{"formula": "CdGaSbS4", "sg": "I-4, #82", "xc": "DFT-r2SCAN", "electronic dielectric constant": 9.57}
{"formula": "LiTmO2", "sg": "Pnma, #62", "xc": "DFT-r2SCAN", "electronic dielectric constant": 3.49, "wavenumber of the softest optical phonon [cm⁻¹]": 59, "highest Γ-point phonon frequency including LO–TO splitting [cm⁻¹]": 720, "in-phase vibration frequency of Li and its periodic replicas [cm⁻¹]": 446}
{"formula": "MgIn2Te4", "sg": "I-4, #82", "xc": "DFT-r2SCAN", "electronic dielectric constant": 7.33, "lowest zone-centre optical mode frequency [cm⁻¹]": 51, "highest Γ-point phonon frequency including LO–TO splitting [cm⁻¹]": 264}
{"formula": "YInP2Se6", "sg": "P2_1, #4", "xc": "DFT-r2SCAN", "electronic dielectric constant": 7.85, "lowest zone-centre optical mode frequency [cm⁻¹]": 37, "highest Γ-point phonon frequency including LO–TO splitting [cm⁻¹]": 502}
{"formula": "HgIn4P4S", "sg": "R3m, #160", "xc": "DFT-r2SCAN", "electronic dielectric constant": 9.49}
{"formula": "AcOBr", "sg": "P4/nmm, #129", "xc": "DFT-r2SCAN", "electronic dielectric constant": 4.12}
{"formula": "Cs2NaBiCl6", "sg": "P-3m1, #164", "xc": "DFT-r2SCAN", "electronic dielectric constant": 2.97}
{"formula": "avogadrite (KBF4)", "sg": "Pnma, #62", "xc": "DFT-r2SCAN", "electronic dielectric constant": 1.85}
{"formula": "CsNaZrO3", "sg": "I4mm, #107", "xc": "DFT-r2SCAN", "electronic dielectric constant": 3.51, "lowest zone-centre optical mode frequency [cm⁻¹]": 91, "highest Γ-point phonon frequency including LO–TO splitting [cm⁻¹]": 763, "mean polar phonon frequency [cm⁻¹]": 189, "ionic dielectric constant ε_ion": 8.3}
{"formula": "Zr2TiGeO8", "sg": "Cmmm, #65", "xc": "DFT-r2SCAN", "electronic dielectric constant": 5.18, "wavenumber of the softest optical phonon [cm⁻¹]": -102, "highest Γ-point phonon frequency including LO–TO splitting [cm⁻¹]": 809, "greatest of the three principal refractive indices": 2.36, "maximum principal value of the zirconium Born effective charge tensor [e]": 6.14}
{"formula": "TaO2Cl", "sg": "Cmcm, #63", "xc": "DFT-r2SCAN", "electronic dielectric constant": 4.01, "wavenumber of the softest optical phonon [cm⁻¹]": -41, "highest Γ-point phonon frequency including LO–TO splitting [cm⁻¹]": 888, "greatest of the three principal refractive indices": 2.22, "maximum principal value of the tantalum Born effective charge tensor [e]": 9.95}
{"formula": "TeO2", "sg": "Fdd2, #43", "experiment": "TeO2 (alpha, tetragonal paratellurite, P41212): electronic permittivity = 5.38 (single crystal, along c, 300 K, FT-IR reflectance)", "xc": "DFT-HSE06", "electronic dielectric constant": 4.05, "lowest zone-centre optical mode frequency [cm⁻¹]": 135, "highest Γ-point phonon frequency including LO–TO splitting [cm⁻¹]": 789}
{"formula": "NaGe2N3", "sg": "Cmc21", "xc": "DFT-r2SCAN", "electronic dielectric constant": 4.67, "lowest zone-centre optical mode frequency [cm⁻¹]": 156, "highest Γ-point phonon frequency including LO–TO splitting [cm⁻¹]": 995}
{"formula": "BiPaO4", "sg": "P4/mmm, #123", "xc": "DFT-r2SCAN", "electronic dielectric constant": 6.42, "wavenumber of the softest optical phonon [cm⁻¹]": 80, "highest Γ-point phonon frequency including LO–TO splitting [cm⁻¹]": 584}
{"formula": "ScAl2N3", "sg": "Cmc2_1, #36", "xc": "DFT-r2SCAN", "electronic dielectric constant": 5.02, "wavenumber of the softest optical phonon [cm⁻¹]": 217, "highest Γ-point phonon frequency including LO–TO splitting [cm⁻¹]": 867, "greatest of the three principal refractive indices": 2.28, "maximum principal value of the scandium Born effective charge tensor [e]": 3.41}
{"formula": "orthorhombic SiP", "sg": "Cmc2_1, #36", "xc": "DFT-r2SCAN", "electronic dielectric constant": 8.47}
{"formula": "CdZnSi2As4", "sg": "I-4", "xc": "DFT-r2SCAN", "electronic dielectric constant": 11.24}
{"formula": "Mg2SeS", "sg": "P-4m2", "xc": "DFT-r2SCAN", "electronic dielectric constant": 4.01, "lowest zone-centre optical mode frequency [cm⁻¹]": 108, "highest Γ-point phonon frequency including LO–TO splitting [cm⁻¹]": 394}
{"formula": "SrMgF4", "sg": "Cmcm, #63", "xc": "DFT-r2SCAN", "electronic dielectric constant": 2.09, "lowest zone-centre optical mode frequency [cm⁻¹]": -111, "highest Γ-point phonon frequency including LO–TO splitting [cm⁻¹]": 653}
{"formula": "Th(CN2)2", "sg": "P4/mmm, #123", "xc": "DFT-r2SCAN", "electronic dielectric constant": 4.68, "lowest zone-centre optical mode frequency [cm⁻¹]": -108, "highest Γ-point phonon frequency including LO–TO splitting [cm⁻¹]": 2257}
{"formula": "HgVO3", "sg": "P-1, #2", "xc": "DFT-r2SCAN", "electronic dielectric constant": 5.79}
{"formula": "PdSeO3", "sg": "P21/m", "xc": "DFT-r2SCAN", "electronic dielectric constant": 4.82}
{"formula": "CaPO3", "sg": "C2/m, #12", "xc": "DFT-r2SCAN", "electronic dielectric constant": 2.90, "lowest zone-centre optical mode frequency [cm⁻¹]": 96, "highest Γ-point phonon frequency including LO–TO splitting [cm⁻¹]": 1173}
{"formula": "BiSbTeSe2", "sg": "R3m, #160", "experiment": "BiSbTeSe2 (alloy, R-3m): electronic permittivity = 35 (in the basal plane, infrared reflectance and interference fringes)", "xc": "DFT-r2SCAN", "electronic dielectric constant": 22.18}
{"formula": "Na3Ge2Cl7", "sg": "P1, #1", "xc": "DFT-r2SCAN", "electronic dielectric constant": 3.06}
{"formula": "zhangpeishanite (BaClF)", "xc": "DFT-r2SCAN", "electronic dielectric constant": 2.81, "lowest zone-centre optical mode frequency [cm⁻¹]": 82, "highest Γ-point phonon frequency including LO–TO splitting [cm⁻¹]": 337, "mean polar phonon frequency [cm⁻¹]": 140}
{"formula": "PbGeS2", "sg": "Pmc21", "xc": "DFT-r2SCAN", "electronic dielectric constant": 11.59}
{"formula": "RbCdScSe3", "sg": "Cmcm", "xc": "DFT-r2SCAN", "electronic dielectric constant": 5.77}
{"formula": "SrBe3O4", "sg": "P-62c, #190", "xc": "DFT-r2SCAN", "electronic dielectric constant": 2.98, "lowest zone-centre optical mode frequency [cm⁻¹]": 98, "highest Γ-point phonon frequency including LO–TO splitting [cm⁻¹]": 1108, "mean polar phonon frequency [cm⁻¹]": 225}
{"formula": "LiCd2BrCl4", "sg": "P-3m1, #164", "xc": "DFT-r2SCAN", "electronic dielectric constant": 3.19}
{"formula": "rhombohedral NaN3", "experiment": "electronic permittivity = 2.2", "xc": "DFT-r2SCAN", "electronic dielectric constant": 2.27, "wavenumber of the softest optical phonon [cm⁻¹]": 124, "highest Γ-point phonon frequency including LO–TO splitting [cm⁻¹]": 2273, "in-phase vibration frequency of Na and its periodic replicas [cm⁻¹]": 186}
{"formula": "Na2CaSiO4", "sg": "P2_13, #198", "xc": "DFT-r2SCAN", "electronic dielectric constant": 2.68, "wavenumber of the softest optical phonon [cm⁻¹]": -79, "highest Γ-point phonon frequency including LO–TO splitting [cm⁻¹]": 1041}